Q: What does MACE-MPA-0 (machine-learned potential) give for CoPt2Ni9 (P4/mmm, #123)?
A: The lowest optical phonon at the zone centre (negative if imaginary) is 83.62 cm⁻¹.

Task: estimate the r²SCAN result for BaRu2SiP (I4mm) (-1% uniaxial strain along [001]).
Answer: volume 20.0 Å³ per atom

Q: What does GGA-PBEsol give for CdZn4O5 (Immm, #71) (ε_[010] = +1.5%, uniaxial) (remark: doubtful: the gap is so narrow that the bands may be inverted)?
A: The hole mass (harmonic mean over directions) is 1.052 m_e.

Task: estimate the r²SCAN+rVV10 result for La3Ni2O7 (I4/mmm, #139).
Answer: density of states within about 0.4 eV of the Fermi level 0.097 states/eV per atom, spin polarisation near the Fermi level 97.13 % and largest spin moment on one atom 1.338 μB
In the lab, La3Ni2O7 (Cmcm) shows an ordered moment of 0.66 μB (powder, for Ni, 4 K, muon spin rotation).

Task: estimate the DD-RSH-CAM result for C4HN5 (P21/c) (+1.5% uniaxial strain along [100], other dimensions held).
Answer: computed smallest direct gap 7.139 eV

Q: What does MACE-MPA-0 (machine-learned potential) give for Pt2Ni3B2 (C2/m)?
A: The volume is 10.7 Å³ per atom.

Q: What does GGA-PBEsol give for bcc Al (at 2.5 GPa)?
A: The density of states within about 0.2 eV of the Fermi level is 0.413 states/eV per atom and the mean Fermi velocity is 16.15 10⁵ m/s.

Q: What does GW (G₀W₀@PBEsol) give for C38H22 (P2_1/c, #14)?
A: The computed smallest direct gap is 2.709 eV.

Q: What does r²SCAN give for Cu4P3Se4 (P-1) (remark: doubtful)?
A: The hole mass (harmonic mean over directions) is 1.012 m_e.

Q: What does HSE06+D3(BJ) give for Se (C222_1, #20) (ε_[100] = +0.5%, uniaxial)?
A: The computed smallest direct gap is 2.085 eV.
When unstrained Se (P3221) is measured, the smallest direct gap is 1.95 eV (at an unstated temperature).

Task: estimate the BEEF-vdW result for CeSb5 (C2/m, #12).
Answer: density of states within about 0.4 eV of the Fermi level 1.520 states/eV per atom

Q: What does OFR2 give for Pt3Cu4 (R3m, #160) (at 6 GPa)?
A: The density of states within about 0.2 eV of the Fermi level is 0.485 states/eV per atom.

Q: What does GGA-PBEsol give for TiAsO4F (C2/m, #12)?
A: The formation energy is -2.23 eV per atom.

Q: What does PBEsol+DMFT give for PtTi (P2_13, #198)?
A: The largest lasting moment of a d shell in the paramagnet is 0.243 μB, the largest instantaneous moment of a d shell is 1.612 μB and the mass enhancement of the quasiparticles is 1.201.

Task: estimate the LAK result for Cu2CdSiO2Te2 (C2) (remark: doubtful: it includes the strain energy of another functional's geometry).
Answer: formation energy -0.88 eV per atom

Task: estimate the HSE result for TeSe3O (P1, #1).
Answer: computed band gap 1.74 eV

Q: What does BLYP give for OsP4 (C222_1, #20)?
A: The mean electron effective mass is 0.35 electron masses.

Q: What does SevenNet-0 (machine-learned potential) give for Mn2CrSiS6 (R3, #146)?
A: The volume is 15.0 Å³ per atom.

Q: What does GW (G₀W₀@HSE06) give for Ag5Te2Cl (C2/m, #12)?
A: The computed smallest direct gap is 2.377 eV.

Q: What does DFT-LDA give for Ca2Ge4Se3S3 (P2/m, #10)?
A: The computed smallest direct gap is 0.690 eV.

Task: estimate the r²SCAN result for Ba3GaAlSn2 (Imm2, #44).
Answer: density of states within about 0.2 eV of the Fermi level 0.318 states/eV per atom, shear modulus (Hill average) 22.38 GPa, Young's modulus (Hill average) 54.96 GPa, Poisson's ratio (Hill average) 0.228, longitudinal speed of sound in a polycrystal 3.572 km/s and transverse speed of sound in a polycrystal 2.120 km/s

Task: estimate the r²SCANh result for Ag3P11 (Cm, #8).
Answer: onset of strong absorption (10 per μm) 2.409 eV, reflectance at 589 nm 34.08 %, refractive index at 589 nm 3.801, extinction coefficient at 589 nm 0.122, refractive index at 193 nm 1.940 and extinction coefficient at 193 nm 2.306

Q: What does B3LYP give for C2Cl3N (P21/c) (at 1.5 GPa)?
A: The computed band gap is 6.12 eV.

Task: estimate the HSE03 result for Ba2Au2Zn (C2/m, #12) (+1.6% isotropic strain within the (001) plane).
Answer: volume 31.7 Å³ per atom

Q: What does PET-MAD-S 1.6 (machine-learned potential) give for BeCd2Te2Se (Cm, #8)?
A: The lowest optical phonon at the zone centre (negative if imaginary) is 27.17 cm⁻¹.

Task: estimate the EAM (force field) result for Fe2CoPt8 (C2/m).
Answer: bulk modulus 263 GPa

Task: estimate the HSE06+D3(BJ) result for NbSnS2Se2 (C2/m, #12) (applied [010]–[001] shear of +1.5%).
Answer: computed band gap 0.00 eV

Task: estimate the MACE-MPA-0 (machine-learned potential) result for Pd7Al (I4/mmm, #139) (-1.6% isotropic strain within the (001) plane).
Answer: volume 15.0 Å³ per atom

Q: What does r²SCAN give for Pt5CuSi (P4/mmm) (on the lattice of Pt5AgSi)?
A: The density of states within about 0.2 eV of the Fermi level is 0.749 states/eV per atom, the shear modulus (Hill average) is 61.79 GPa, the Young's modulus (Hill average) is 166.6 GPa, the elastic constant C11 is 254.8 GPa, the elastic constant C12 is 169.5 GPa and the elastic constant C13 is 140.7 GPa.

Task: estimate the DFT-LDA result for OsO2F4 (P6_1, #169).
Answer: volume 11.7 Å³ per atom

Task: estimate the r²SCAN+rVV10+SOC result for C10F8N2 (P2_1/c, #14) (remark: doubtful).
Answer: hole mass (harmonic mean over directions) 2.412 m_e

Q: What does PET-OMat-S (machine-learned potential) give for Co5Al2In (Cmmm, #65)?
A: The volume is 12.5 Å³ per atom.